1. CGeSi2 in Cm: LDA D(E) averaged from about 0.2 eV below to about 0.2 eV above EF 0.315 states/eV per atom, Fermi-surface average of vF 7.966 10⁵ m/s
2. Mg4GeSn in R-3m: r²SCAN ΔHf -0.29 eV/atom
3. GaNbO4 in I-4: GGA-PBEsol (remark: doubtful) B0 49 GPa
4. L12 Pt3Sn: r²SCAN ΔHf -0.39 eV/atom [experimental value: formation enthalpy = -200 kJ/mol, or -0.52 eV per atom (give or take 0.022, at 298 K, by direct calorimetry)]
5. O3SnZn in Amm2: rigid-ion Morse (force field) mean atomic volume 16.6 A^3/atom
6. CuGaC4N4 in P-43m, -0.75% uniaxial strain along [111]: r²SCAN (remark: without LO-TO splitting) highest-frequency Γ mode without LO–TO splitting 2285 cm-1
7. Pt2PdZn4 in I4/mmm: r²SCAN mass density 11.65 g/cm^3, average nearest-neighbor distance ⟨dNN⟩ 2.602 angstrom, length of lattice vector a 6.161 angstrom, lattice parameter c 5.693 angstrom, Pt-site bond length averaged over the 8 nearest neighbours 2.602 angstrom
8. GeSnO4 in P2/c: PET-OMAD-S (machine-learned potential) (remark: without LO-TO splitting) highest-frequency Γ mode without LO–TO splitting 749 cm-1
9. FeRbSe2 in C2/c, (010)-plane biaxial strain: -0.8%: HSE12s net magnetic moment μ 0.00 Bohr magnetons per atom
10. tetragonal Pt2Si, uniaxially strained by +2% along [001], zero transverse strain: HSE frequency of the lowest Γ-point optical mode (negative values denote imaginary frequencies) 125.8 cm-1
11. BeCaHSb in P3m1: GGA-PBEsol electron band mass 0.52 m0
12. ordered Sc0.6Ga0.2Al0.2N in R3m, uniaxial strain ∥ [0001]: -1.5%: GGA-PBEsol (remark: without LO-TO splitting) highest-frequency Γ mode without LO–TO splitting 768 cm-1
13. ordered Sn0.5Si0.5S0.5Se1.5 in P3m1: BEEF-vdW ΔHf -0.29 eV/atom
14. Cl6Rb2Ti in P-3m1, with the lattice vectors of Cs2TiCl6: RS-DDH calculated lowest direct band-gap energy E_dir 4.938 eV
15. O3ScY in P21/m: r²SCAN ΔHf -3.63 eV/atom
16. Al4SiC4 in P63mc: PBE0 calculated lowest direct band-gap energy E_dir 3.396 eV [experimental value: smallest direct gap = 3.2 eV (hexagonal wurtzite-type Al4SiC4, phase modulated spectroscopic ellipsometry)]
17. B2Ga2LuY3 in Cm: SG4 (remark: doubtful: the cell and its end members may not have kept one structure) alloy formation enthalpy from the Cm parent compounds Y3LuB4 and Y3LuGa4 195.7 meV atom⁻¹
18. tetragonal PdO in P42/mmc: GGA-PBEsol mean atomic volume 12.4 A^3/atom [experimental value: volume = 12.23 Å³/atom (diffraction)]
19. Bi3SbSe6 in R3m: PET-OMAD-S+D3(BJ) (machine-learned potential) frequency of the lowest Γ-point optical mode (negative values denote imaginary frequencies) 27.27 cm-1
20. Al4NP3 in Amm2, at 4 GPa: r²SCAN frequency of the lowest Γ-point optical mode (negative values denote imaginary frequencies) 102.6 cm-1
21. LaInSe2 in R3m: PET-OMat-S (machine-learned potential) ΔHf -1.35 eV/atom
22. HgI4Li2 in P-42m: LDA frequency of the lowest Γ-point optical mode (negative values denote imaginary frequencies) 31.51 cm-1
23. AlCr2Fe in Pmmm: LDA (VWN) net magnetic moment μ 0.00 Bohr magnetons per atom
24. F4MgRbTl in I4mm: HSE calculated energy gap 5.35 eV